Calculated properties

With HSEsol, we obtain for ordered ZrI1.25Br0.75 (Pm) a calculated minimum direct energy gap of 0.78 eV, a ρ of 5.60 g/cm3 and an energy relative to the most stable decomposition products of 29 meV/atom.
Calculations on Rb3AuGe4 (Pmmn) with r²SCAN+rVV10 yield a calculated band gap of 1.02 eV.
With r²SCAN, we obtain for AgCdVO4 (I-4) a cell volume per atom of 16.9 Å³/atom. Experiment gives AgCdVO4 (Pnma) a volume of 13.29 Å³/atom (diffraction).
With r²SCAN+rVV10, we obtain for LiAg3Te2 (P-1) an incompressibility of 49 GPa.
Calculations on HfFe2Be3 (P6/mmm) with r²SCAN yield a ΔHf of -0.11 eV/atom.
With r²SCAN+rVV10, we obtain for K3TaMn2P4 (Cm) a maximum local magnetic moment of 3.99 Bohr magnetons, a magnetic polarization J of 0.00 T and an E(lowest non-FM order) − E(FM) of -117 meV per magnetic atom.
Calculations on Rb2CrCl4F2 (I4/mmm) with r²SCAN+rVV10 yield a maximum local magnetic moment of 1.61 Bohr magnetons and a magnetic polarization J of 0.00 T.
With r²SCAN, we obtain for Zr2Co2BeSi (Pmc21) a maximum local magnetic moment of 0.14 Bohr magnetons, a magnetic polarization J of 0.01 T, an absolute spin polarisation at the Fermi level of 1 % and an E(lowest non-FM order) − E(FM) of 0.0 meV per magnetic atom.
Calculations on ordered Cs0.5Na0.5CrAs (P4/nmm) with r²SCAN yield a ΔHf of -0.42 eV/atom.
Calculations on ordered Zr0.5Ti0.5B2 (P6/mmm) with r²SCAN yield a total magnetic moment per atom of 0.00 Bohr magnetons per atom.
With r²SCAN, we obtain for RbFeAlF7 (P4mm) a total magnetic moment per atom of 0.00 Bohr magnetons per atom.
With r²SCAN, we obtain for cuprous hexafluorophosphate (R-3) a cell volume per atom of 11.7 Å³/atom.